trigonal Rb2CsI3 (space group P-3m1)
functional: PBEsol
energy of formation: -1.64 eV/atom

Cu (space group Fm-3m), +1% uniaxial strain along [111]
functional: r2SCAN
resistivity from phonons at 300 K (in the basal plane): 1.712 μΩ cm
resistivity from phonons at 300 K (along c): 1.744 μΩ cm
electron-phonon coupling constant λ: 0.126
electrons' mean free path at 300 K: 39.57 nm
lab value: unstrained Cu (Fm-3m): resistivity = 1.673 μΩ cm (bulk), electron–phonon coupling constant = 0.13 (tunnelling); unstrained Cu (fcc, Fm-3m): resistivity = 1.72 μΩ cm (293 K)

stishovite (SiO2) (space group P42/mnm), at 4 GPa
functional: LDA
mean electron mass: 0.48 m_e
lab value: SiO2 (amorphous): electron mass = 0.5 m_e (film, tunnelling effective mass, thermally grown thin oxide, Fowler-Nordheim tunnelling)

bcc Rb
functional: PBEsol
phonon-limited resistivity at 300 K: 13.7 μΩ cm
lab value: resistivity = 12.5 μΩ cm (bcc, 293.15 K)

C15 Ni2Hf (space group Fd-3m)
functional: PBEsol
density: 12.37 g/cm³
mean distance to the nearest neighbour: 2.552 Å
lattice constant a: 6.825 Å
mean distance from the Ni site to its 6 nearest neighbours: 2.413 Å
lab value: a = 6.906 Å (diffraction)

GaInO3 II, -1.6% uniaxial strain along [0001]
functional: PBEsol
energy relative to the unstrained cell: 1.901 meV/atom
uniaxial stress, positive in tension: -3.075 GPa

rhombohedral TiBaO3, +0.5% biaxial strain in the (0001) plane
functional: rigid-ion Morse (force field)
remark: doubtful
energy relative to the unstrained cell: 0.728 meV/atom
mean in-plane stress, positive in tension: 1.827 GPa

trigonal AlTa (space group P-3m1)
functional: SevenNet-l3i5 (machine-learned potential)
energy of formation: -0.04 eV/atom
lab value: AlTa (phase not stated): formation enthalpy = -19.2 kcal/mol, or -0.416 eV/atom (298 K)